Simulation summary

monoclinic Cd3MgSr2 in Cm by r2SCAN (remark: doubtful: two programs disagree under PBEsol) => lattice parameter a 11.71 angstrom, lattice parameter c 8.183 angstrom
trigonal Ni5Rh4Ru in P3m1, +1.5% biaxial strain in the (0001) plane by r2SCAN => lattice parameter a 2.674 angstrom, lattice parameter c 20.39 angstrom, crystal density 10.60 g/cm³, mean NN distance 2.528 angstrom, shortest Ru nearest-neighbour distance 2.513 angstrom, longest Ru–X distance (X = first-shell neighbor) 2.674 angstrom
rhombohedral SnLa2MgO6 in R-3 by r2SCAN => lattice parameter a 5.706 angstrom, lattice parameter c 13.71 angstrom, crystal density 6.661 g/cm³, mean NN distance 2.121 angstrom
cubic IrCuCs2Cl6 in Fm-3m by r2SCAN => lattice parameter a 9.940 angstrom, crystal density 4.966 g/cm³, mean NN distance 2.646 angstrom
monoclinic InB5P3As3 in Cm by r2SCAN => lattice parameter a 11.37 angstrom, unit-cell edge length b 3.361 angstrom, lattice parameter c 10.06 angstrom, crystal density 4.619 g/cm³, mean NN distance 2.046 angstrom, β angle of the conventional unit cell 114.6 deg
tetragonal VZrF6 in I4/mmm by r2SCAN => lattice parameter a 5.759 angstrom, lattice parameter c 8.142 angstrom, crystal density 3.150 g/cm³, mean NN distance 2.023 angstrom
orthorhombic GaAlB4 in Immm by r2SCAN => lattice parameter a 3.027 angstrom, unit-cell edge length b 5.243 angstrom, lattice parameter c 6.743 angstrom, crystal density 4.343 g/cm³, mean NN distance 1.968 angstrom
Ca2SnO4 in Pbam, -1.5% biaxial strain in the (010) plane by HSE06 => lattice parameter a 5.660 angstrom, unit-cell edge length b 9.907 angstrom, lattice parameter c 3.217 angstrom, crystal density 4.839 g/cm³, mean NN distance 2.142 angstrom, shortest O nearest-neighbour distance 2.033 angstrom; vs observed: Ca2SnO4 (Pbam): a = 5.754, b = 9.702, c = 3.266 Å (diffraction, on the paper's own axes)
C7H6N2 in P21, at 2 GPa by HSE06+D3 => lattice parameter a 7.063 angstrom, unit-cell edge length b 5.538 angstrom, lattice parameter c 7.367 angstrom, crystal density 1.542 g/cm³, mean NN distance 1.128 angstrom, shortest N nearest-neighbour distance 1.028 angstrom
tetragonal AgY2Mg in P4/mmm by r2SCAN => lattice parameter a 3.717 angstrom, lattice parameter c 7.410 angstrom, crystal density 5.027 g/cm³, mean NN distance 3.186 angstrom, shortest interatomic distance involving Ag 3.154 angstrom
rhombohedral InAg2RhLa4 in R-3m by r2SCAN => lattice parameter a 5.389 angstrom, lattice parameter c 25.84 angstrom, crystal density 7.580 g/cm³, mean NN distance 3.093 angstrom, shortest Ag nearest-neighbour distance 3.131 angstrom, longest Ag–X distance (X = first-shell neighbor) 4.004 angstrom
monoclinic Sn2Ca3BaSb4 in C2, at 4 GPa by r2SCAN => lattice parameter a 8.478 angstrom, unit-cell edge length b 9.122 angstrom, lattice parameter c 8.470 angstrom, crystal density 5.633 g/cm³, mean NN distance 3.111 angstrom, shortest Ca nearest-neighbour distance 3.198 angstrom
Mo3S4Se2 in Cm, at 6 GPa by HSE06+D3 => lattice parameter a 14.83 angstrom, unit-cell edge length b 3.136 angstrom, lattice parameter c 6.893 angstrom, crystal density 6.361 g/cm³, mean NN distance 2.390 angstrom, shortest Se nearest-neighbour distance 2.480 angstrom
tetragonal Pt3RuZr2Si4 in P-4m2, at 5 GPa by r2SCAN => lattice parameter a 3.884 angstrom, lattice parameter c 10.36 angstrom, crystal density 10.43 g/cm³, mean NN distance 2.477 angstrom, shortest Zr nearest-neighbour distance 2.893 angstrom, longest Zr–X distance (X = first-shell neighbor) 3.097 angstrom
monoclinic C3FN in P2_1/m, at 3 GPa by HSE06+D3 => lattice parameter a 4.275 angstrom, unit-cell edge length b 5.360 angstrom, lattice parameter c 5.753 angstrom, crystal density 1.765 g/cm³, mean NN distance 1.192 angstrom, F-site bond distance averaged over the first neighbor shell 1.258 angstrom
CrCo4Ga3 in P4/mmm, at 4 GPa by PBEsol => lattice parameter a 2.824 angstrom, lattice parameter c 11.22 angstrom, crystal density 9.226 g/cm³, mean NN distance 2.432 angstrom, shortest Cr nearest-neighbour distance 2.406 angstrom, longest Cr–X distance (X = first-shell neighbor) 2.406 angstrom
rhombohedral CaBaSeTe in R3m by HSE06 => lattice parameter a 4.586 angstrom, lattice parameter c 22.62 angstrom, crystal density 4.643 g/cm³, mean NN distance 3.169 angstrom
GeS in Imma, at 3 GPa by r2SCAN+D3(BJ) => lattice parameter a 3.392 angstrom, unit-cell edge length b 3.997 angstrom, lattice parameter c 13.89 angstrom, crystal density 3.693 g/cm³, mean NN distance 2.219 angstrom, shortest Ge nearest-neighbour distance 2.219 angstrom; vs observed: GeS (amorphous) at ambient pressure: density = 3.31 g/cm³
monoclinic Zr4AsSe5 in C2/m, +1.2% biaxial strain in the (001) plane by r2SCAN => lattice parameter a 16.78 angstrom, unit-cell edge length b 3.862 angstrom, lattice parameter c 7.635 angstrom, crystal density 5.731 g/cm³, mean NN distance 2.698 angstrom, shortest Zr nearest-neighbour distance 2.661 angstrom
orthorhombic Bi2GeO5 in Cmc2_1, -1% biaxial strain in the (100) plane by r2SCAN => lattice parameter a 15.85 angstrom, unit-cell edge length b 5.466 angstrom, lattice parameter c 5.346 angstrom, crystal density 8.182 g/cm³, mean NN distance 1.964 angstrom, shortest O nearest-neighbour distance 1.734 angstrom; vs observed: Bi2GeO5 (Cmc21): a = 15.667, b = 5.493, c = 5.376 Å (diffraction, on the paper's own axes)
La3YIn4 in P4/mmm by r2SCAN => lattice parameter a 3.882 angstrom, lattice parameter c 15.82 angstrom, crystal density 6.720 g/cm³, mean NN distance 3.357 angstrom, shortest In nearest-neighbour distance 3.250 angstrom, longest In–X distance (X = first-shell neighbor) 4.124 angstrom
tetragonal Al2Mg6Sr in P4/mmm, +0.75% biaxial strain in the (001) plane by r2SCAN => lattice parameter a 4.647 angstrom, lattice parameter c 10.17 angstrom, crystal density 2.174 g/cm³, mean NN distance 2.936 angstrom, shortest Sr nearest-neighbour distance 3.534 angstrom, longest Sr–X distance (X = first-shell neighbor) 3.739 angstrom
C16H10HgN4S4 in C2 by rVV10 => lattice parameter a 23.13 angstrom, unit-cell edge length b 4.883 angstrom, lattice parameter c 8.039 angstrom, crystal density 2.269 g/cm³, mean NN distance 1.271 angstrom, β angle of the conventional unit cell 108.9 deg; vs observed: a = 23.066, b = 5.003, c = 8.022 Å (single crystal, 105 K, single-crystal diffraction, on the paper's own axes)
orthorhombic barium metasilicate, at 1.5 GPa by r2SCAN => lattice parameter a 4.563 angstrom, unit-cell edge length b 5.585 angstrom, lattice parameter c 12.31 angstrom, crystal density 4.517 g/cm³, mean NN distance 1.814 angstrom, shortest Ba nearest-neighbour distance 2.604 angstrom; vs observed: BaSiO3 (P212121): a = 4.58, b = 5.611, c = 12.431 Å (XRD, on the paper's own axes); BaSiO3 (P212121) at ambient pressure: density = 4.4 g/cm³ (given as specific gravity)